{"formula": "niobium (Nb)", "xc": "DFT (LDA)", "density of states within about 0.2 eV of the Fermi energy [states/eV per atom]": 1.435, "Fermi velocity averaged over the Fermi surface [10⁵ m/s]": 5.880}
{"formula": "rhombohedral CrAg5F8", "sg": "R-3m", "xc": "PBE+U", "V/N [A^3/atom]": 17.3}
{"formula": "tetragonal Co3Fe2", "sg": "I4/mmm", "xc": "DFT-PBE", "cell parameter a [Å]": 2.835, "c [Å]": 14.16, "theoretical density [g/cm³]": 8.420, "avg. NN distance rNN [Å]": 2.432}
{"formula": "hexagonal Mn3Cr2InO9", "sg": "P63cm", "xc": "PBE+U", "computed lowest unoccupied minus highest occupied band energy on the Brillouin-zone sampling grid (can exceed the band gap, 0 if smaller than 0.1 eV) [eV]": 0.00}
{"formula": "Sb", "sg": "P63/mmc", "xc": "PBE+D3(BJ)", "density of states within about 0.4 eV of the Fermi energy [states/eV per atom]": 0.651, "relative energy E_rel (reference: Pm-3m structure) [meV per atom]": 200.7}
{"formula": "rhombohedral Ga2In3P3As2", "sg": "R3m", "xc": "SevenNet-0 (machine-learned potential)", "min. optical phonon freq. at Γ (imag. as negative) [cm⁻¹]": 38.14}
{"formula": "tetragonal Co2HfSc", "sg": "P4/mmm", "case": "P4/mmm ordering, 67% unlike pairs", "xc": "PET-OMat-S (machine-learned potential)", "polycrystalline shear wave velocity [km/s]": 2.567, "θD from elastic constants [K]": 342.0}
{"formula": "orthorhombic MoIrO5", "sg": "Amm2", "xc": "DFT-r2SCAN", "formation energy per atom [eV per atom]": -1.41}
{"formula": "BaNiAs", "sg": "P213", "xc": "DFT-PBE", "cell parameter a [Å]": 6.562}
{"formula": "InAl4Sb5", "sg": "Cm", "xc": "SevenNet-l3i5 (machine-learned potential)", "V/N [A^3/atom]": 31.4}
{"formula": "rhombohedral nickel(II) bromide (NiBr2)", "sg": "R-3m", "case": "+2.4% equibiaxial strain in (0001)", "xc": "PBE+D3(BJ)", "largest single-site spin moment (m_max) [μ_B]": 1.375, "strain energy Es [meV per atom]": 7.922, "average in-plane normal stress (+ tensile, − compressive) [GPa]": 2.293, "experiment": "unstrained NiBr2 (R-3m): ordered moment 2 μB (for Ni)"}
{"formula": "cubic AlNiMnTa", "sg": "F-43m", "xc": "SevenNet-0 (machine-learned potential)", "K0 [GPa]": 192}